Benchmark for S (Pbcn)

Volume
- calculated, r²SCAN+D4: 26.02 Å³/atom
- measured: 26.33 Å³/atom (diffraction)

Density
- calculated, r²SCAN+D4: 2.05 g/cm³
- measured: 2.016 g/cm³ (S20)